Computed values

Task: estimate the r²SCAN+rVV10 result for CaZr2S3 (calcium zirconium sulfide) (P-3m1).
Answer: fraction of incident solar radiation absorbed by a flat surface 45 %, quasi-static Q_LSPR (−ε1/ε2) at 633 nm 0.00, R(633 nm) 54 %, visible light transmittance of a film 10 nm thick 29 % and reflectance difference between polarizations at 633 nm 11 points

Task: estimate the r2SCAN result for KSnF3 (potassium tin fluoride) (R3c).
Answer: atomic volume 20 A^3/atom
When KSnF3 (P-1) is measured, the volume is 19.00 Å³/atom (293 K, diffraction).

Q: What does r2SCAN give for SrSn4 (Cmcm)?
A: The magnetic moment per atom is 0.0 μB per atom.

Q: What does r2SCAN give for NiAsP (P213)?
A: The atomic volume is 15 A^3/atom.

Q: What does HSE06 give for NaZn3ScS5 (sodium zinc scandium sulfide) (P-3m1)?
A: The calculated energy gap is 2.7 eV.

Task: estimate the r2SCAN result for La2SiI (P6_3/mmc).
Answer: ΔHf -1.2 eV atom⁻¹

Q: What does an independent-particle absorption spectrum (r²SCAN, shifted to HSE06's gap) give for Hg2Mo2O7 (P-1)?
A: The Δn(589 nm) is 0.300, the 589 nm refractive index is 2.43 and the calculated absorption onset relative to the band gap is 0.04 eV.

Q: What does r²SCAN, of the electrons alone, at long wavelengths give for huntite-type HoGa3B4O12?
A: The real part of the refractive index is 1.823 and the birefringence δ is 0.082.

Q: What does HSE06 give for Sb2SiS4F4 (C2)?
A: The calculated energy gap is 2.0 eV.

Task: estimate the PBEsol result for Hf3Re (Immm).
Answer: magnetic moment per atom 0.0 μB per atom

Task: estimate the PBEsol result for PdAsH (Imma).
Answer: atomic volume 13 A^3/atom

Task: estimate the r2SCAN result for Li2TlSb (lithium thallium antimonide) (Fm-3m).
Answer: high-frequency dielectric constant 41.54, lowest Γ-point optical vibrational wavenumber 48 1/cm, top of the phonon spectrum at Γ with the LO–TO correction applied 233 1/cm and mean polar phonon frequency 50 1/cm

Task: estimate the PBEsol, Reuss's bound at 300 K result for LuNbC2 (lutetium niobium carbide) (R-3m).
Answer: Reuss-averaged bulk modulus at 300 K (PBEsol) 219.4 GPa

Task: estimate the r²SCAN+rVV10 result for IrGa3TeS2 (Cm) (remark: without LO-TO splitting).
Answer: highest-frequency Γ mode without LO–TO splitting 344 1/cm

Q: What does r²SCAN with independent particles and G0W0's gap, at long wavelengths give for LiTaMoO6 (P31c) (gap: G0W0, wavelength: 285, thickness: 500)?
A: The n(0) (IPA) is 2.42 and the IPA birefringence Δn(0) in the static limit is 0.001.

Task: estimate the r²SCAN+rVV10 result for Cs2MgGeSe4 (I-42m).
Answer: calculated energy gap 2.4 eV

Q: What does r²SCAN+rVV10 give for KTa3Te3 (potassium tantalum telluride) (P2_1/m)?
A: The density is 8.24 g/cm3, the energy above the lowest-energy combination of other phases is 8 meV/atom, the cohesive energy is 5.31 eV atom⁻¹ and the DOS at the Fermi level is 0.51 per eV per atom.

Task: estimate the r2SCAN result for NaC3 (sodium carbide) (P-3m1).
Answer: atomic volume 15 A^3/atom

Q: What does r2SCAN give for NaCu2O3 (Cmmm)?
A: The magnetic moment per atom is 0.0 μB per atom.

Task: estimate the r2SCAN result for Ir2BeGe2 (P-3m1).
Answer: magnetic moment per atom 0.0 μB per atom

Q: What does r2SCAN give for KTeOF3 (P4_2/n)?
A: The atomic volume is 17 A^3/atom.
As measured, KTeOF3 (P42/n) has a volume of 16.71 Å³/atom (diffraction).

Q: What does HSE06 give for TaO2F (P4/mmm)?
A: The magnetic moment per atom is 0.0 μB per atom.

Task: estimate the HSE06 result for NaRbTeCl6 (P312).
Answer: calculated energy gap 3.9 eV

Q: What does r2SCAN give for KNO2 (Cm) (remark: without LO-TO splitting)?
A: The highest-frequency Γ mode without LO–TO splitting is 1355 1/cm.

Task: estimate the r2SCAN result for Zr3Ti3NiTe2 (P-62m).
Answer: ΔHf -0.6 eV atom⁻¹

Q: What does r²SCAN+rVV10 give for Pb5Re2O12 (lead rhenium oxide) (P-1)?
A: The ΔHf is -1.5 eV atom⁻¹.

Task: estimate the r²SCAN+rVV10 result for Sn3PI3 (R3m).
Answer: atomic volume 37 A^3/atom

Task: estimate the r²SCAN, for the best-conducting or the mean polarisation result for MoSi2-type PdTi2 (remark: above a zero of ε1 at 0.67 eV that is too damped to count).
Answer: lowest plasmon energy ħω_p (highest-conductivity or averaged polarization) 11.07 eV

Task: estimate the r2SCAN result for Ac2Cu2Se (R-3m).
Answer: density 8.17 g/cm3, energy above the lowest-energy combination of other phases 8 meV/atom, cohesive energy 4.43 eV atom⁻¹ and DOS at the Fermi level 0.58 per eV per atom

Q: What does r²SCAN+rVV10 give for CuZrSiAs (P4/nmm)?
A: The atomic volume is 16 A^3/atom.

Q: What does HSE06+D3 give for K2O (potassium oxide) (Pnma)?
A: The energy above the lowest-energy combination of other phases is 7 meV/atom.

Q: What does r2SCAN give for CoCuBe2 intermetallic (P4/mmm)?
A: The density is 6.54 g/cm3, the energy above the lowest-energy combination of other phases is 22 meV/atom, the cohesive energy is 4.24 eV atom⁻¹ and the DOS at the Fermi level is 0.36 per eV per atom.